Calculations on cubic IrSn2 in Fm-3m with r2SCAN yield a V/N of 21.5 A^3/atom. As measured, it has a volume of 21.22 Å³/atom (diffraction). With r2SCAN, we obtain for rhombohedral C5Nb6O2 in R-3m a V/N of 11.5 A^3/atom. Calculations on monoclinic AsCuO4Tl2 in P21/c with r2SCAN+U yield a V/N of 18.5 A^3/atom. With r2SCAN+rVV10, we obtain for orthorhombic Ag3Ge3P6SiSn in Fmm2 a V/N of 19.9 A^3/atom. With r2SCAN, we obtain for tetragonal Ba3SiO5 (tribarium silicate) in I4/mcm a V/N of 16.7 A^3/atom. Measurements on it find a volume of 16.62 Å³/atom (diffraction). Calculations on BaLa2Nb2WO12 in C2/c with r2SCAN yield a V/N of 14.9 A^3/atom. With r2SCAN, we obtain for cubic PbPtTi in F-43m a V/N of 20.8 A^3/atom. Calculations on orthorhombic Cu3Ga2O6V in Cmcm with r2SCAN+U yield a V/N of 11.1 A^3/atom. Calculations on orthorhombic In2N3Y in Cmc21 with r2SCAN yield a V/N of 16.4 A^3/atom. With r2SCAN, we obtain for orthorhombic PdSbZr in Pnma a V/N of 19.7 A^3/atom. When PdSbZr (Pnma) is measured, the volume is 19.17 Å³/atom (diffraction). With r2SCAN+rVV10, we obtain for Ge3Te2Se in P3m1 a V/N of 25.7 A^3/atom. Calculations on orthorhombic HfO4Se in Pnma with r2SCAN+D4 yield a V/N of 14.6 A^3/atom. With r2SCAN, we obtain for orthorhombic AsCdSe3Tl in Pmn21 a V/N of 31.1 A^3/atom. Calculations on trigonal Ca4N4ScY in P-3m1 with r2SCAN yield a V/N of 18.9 A^3/atom. With r2SCAN, we obtain for orthorhombic rhenium dioxide a V/N of 10.4 A^3/atom. As measured, it has a volume of 10.41 Å³/atom (diffraction). Calculations on rhombohedral Bi4SSe2 in R-3m with r2SCAN+rVV10 yield a V/N of 29.9 A^3/atom. With r2SCAN, we obtain for cubic CoSbSc in F-43m a V/N of 18.9 A^3/atom. Calculations on La2AgAuO6 in P2/c with r2SCAN yield a V/N of 15.4 A^3/atom. With r2SCAN, we obtain for hexagonal Ge6Mg4Ni9 in P6/mmm a V/N of 13.5 A^3/atom. Calculations on monoclinic MgMo5O8 in P21/c with r2SCAN yield a V/N of 11.5 A^3/atom. With r2SCAN, we obtain for Zr8Re in R-3 a V/N of 22.2 A^3/atom. With r2SCAN, we obtain for SrSiTeO6 in P312 a V/N of 12.8 A^3/atom. Calculations on orthorhombic Fr4Pd in Cmcm with r2SCAN+rVV10 yield a V/N of 77.0 A^3/atom. With rev-vdW-DF2, we obtain for rhombohedral Ag2Li2Pd in R-3m a V/N of 15.4 A^3/atom. Calculations on rhombohedral Hf4Mo7Ta in R-3m with r2SCAN yield a V/N of 18.1 A^3/atom. Calculations on rhombohedral C3Ca7F8N6 in R-3m with r2SCANh yield a V/N of 14.0 A^3/atom. Calculations on triclinic Gd9O28TaTi6 in P1 with r2SCAN yield a V/N of 12.5 A^3/atom. With r2SCAN, we obtain for monoclinic Al3Mg2Si5 in Pm a V/N of 18.8 A^3/atom. With r2SCAN, we obtain for tetragonal CuSiTeTi in P4/nmm a V/N of 17.2 A^3/atom. Calculations on CsKHfO3 in Pnma with r2SCAN yield a V/N of 19.5 A^3/atom. With r2SCAN, we obtain for tetragonal Al2PS in P4/mmm a V/N of 16.4 A^3/atom. With r2SCAN, we obtain for Ta6Nb4O7 in P4/mmm a V/N of 13.3 A^3/atom.